Calculated properties

* monoclinic F$_{3}$La$_{2}$N$_{3}$Y$_{2}$ (space group Pm): r2SCAN calculated band-gap energy 2.28 eV
* trigonal AlCuTi (space group P3m1), neutral Ti vacancy, 27-atom supercell: PBE mean outward relaxation of the nearest neighbours around the defect -0.004 angstrom, maximum atomic displacement in the host lattice 0.056 angstrom
* Hg2ZnSeTe2 (space group Imm2), (100) surface, 6.6 Å film: PBE+D3(BJ) ionization potential (IP) 4.99 eV
* orthorhombic germanium monosulfide, two-dimensional crystal, 3-layer: r²SCAN+rVV10 ionization potential (IP) 5.12 eV [observed: GeS (orthorhombic (GeS-type, Pnma)): ionisation energy = 5.7 eV (photoemission)]
* NaBiTi2O6 (space group R3): PBEsol static dielectric constant 71.7 [observed: Bi0.5Na0.5TiO3 (alloy, perovskite, rhombohedral, R3c): static permittivity = 705 (ceramic, 298 K, at 100 kHz, 95% dense, LCR meter)]
* WAlN2 (space group P3m1), Co substituting for Al, 11.1% Co: PBEsol cell length a 2.978 angstrom, cell parameter along the c axis 5.721 angstrom, mean distance between the dopant and its 4 nearest neighbours 1.844 angstrom, atomic volume change ΔΩ/Ω$_{0}$ -0.458 %
* hexagonal copper indium oxide (space group P6$_{3}$/mmc), N replacing O, N doping level: 25%: r2SCAN (remark: doubtful) cell spin magnetic moment 1 Bohr magnetons
* CuAg2TaSe4 (space group P-42m): PBEsol ΔH$_{f}$ -0.42 eV/atom
* cubic magnesium silicide, (110) face, 4.5 Å thick film: PET-OMat-S (machine-learned potential) surface energy 0.69 J/m²
* Ni2Si (space group Pnma): revTPSS average DOS within approximately ±0.4 eV of the Fermi level 0.419 states/eV per atom
* orthorhombic Ni$_{2}$RuSi$_{6}$ (space group Immm): PET-OMat-S (machine-learned potential) (remark: without LO-TO splitting) ω$_{max}$(Γ) 374 cm-1
* wurtzite gallium phosphide, (10$\bar{1}$0) face, 10.0 Å thick film: r²SCAN+D3(BJ) (remark: doubtful: it includes the strain energy of another functional's geometry) surface energy 0.94 J/m² [observed: GaP (zinc-blende, F-43m): surface energy = 1.9 J/m² ((110) face)]